Compound & Symmetry & Theory & Remark & Volume per atom [Å3/atom] & observed \\
\hline
ErFeO3 & Pnma & HSE06+D3 & - & 11 & volume 11.15 Å³/atom (diffraction) \\
cubic Laves phase PrPt$_{2}$ & - & RPBE & - & 20 & volume 19.09 Å³/atom (diffraction) \\
cubic Tl$_{2}$O$_{3}$ & - & HSE06+D3 & - & 14 & volume 14.65 Å³/atom (diffraction) \\
Fe2MnGa & Fm-3m & revTPSS & - & 11 & - \\
Ba$_{4}$Cu$_{3}$Ge$_{20}$ clathrate & - & revPBE & - & 24 & volume 22.53 Å³/atom (diffraction) \\
orthorhombic Ba2SiO4 & Pnma & r²SCAN+D3 & - & 16 & volume 15.84 Å³/atom (diffraction) \\
cubic perovskite KTaO$_{3}$ & - & revPBE & - & 13 & volume 12.69 Å³/atom (298 K, diffraction) \\
Ba$_{2}$SmInSe$_{5}$ & Cmc2$_{1}$ & revPBE & - & 32 & volume 29.67 Å³/atom (153 K, diffraction) \\
Fe$_{2}$B$_{2}$O$_{5}$ & P-1 & r²SCAN+D4 & - & 10 & - \\
LuAu$_{2}$ & I4/mmm & LAK & - & 21 & - \\
pyrite FeS2 & Pa-3 & PBE+D3 & - & 13 & volume 13.24 Å³/atom (diffraction) \\
ErPt$_{3}$ & Pm-3m & DFT (r2SCAN) & - & 17 & volume 16.63 Å³/atom (diffraction) \\
B2 MgAg & - & r²SCANh & - & 18 & volume 17.64 Å³/atom (diffraction) \\
2H-SnS2 & P-3m1 & revPBE & it relaxed far from the starting structure & 34 & - \\
Cd$_{4}$P$_{2}$I$_{3}$ & Pbca & vdW-DF3-opt2 & - & 29 & volume 28.83 Å³/atom (diffraction) \\
ZrB$_{12}$ & Fm-3m & LAK & - & 8 & volume 7.81 Å³/atom (140 K, diffraction) \\
BiVO$_{2}$(SeO$_{3}$)$_{2}$ & P2$_{1}$/c & optB86b-vdW & - & 14 & volume 13.71 Å³/atom (293 K, diffraction) \\
phase II CsNO$_{3}$ & - & RPBE & - & 22 & volume 18.00 Å³/atom (diffraction) \\
CuSO4·5H2O & P-1 & revPBE & it relaxed far from the starting structure & 11 & volume 8.54 Å³/atom (100 K, diffraction) \\
szomolnokite (FeSO4·H2O) & C2/c & LAK & - & 10 & volume 10.12 Å³/atom (193 K, diffraction) \\
Ru2TiSi & Fm-3m & MS2 & - & 13 & - \\
PbBiO$_{2}$Cl & Cmcm & rVV10 & - & 20 & volume 19.49 Å³/atom (diffraction) \\
olivine-type Cd$_{2}$GeO$_{4}$ & - & DFT-LDA & - & 13 & volume 13.54 Å³/atom (diffraction) \\
Ti$_{2}$InC MAX phase & - & r²SCANh & - & 15 & - \\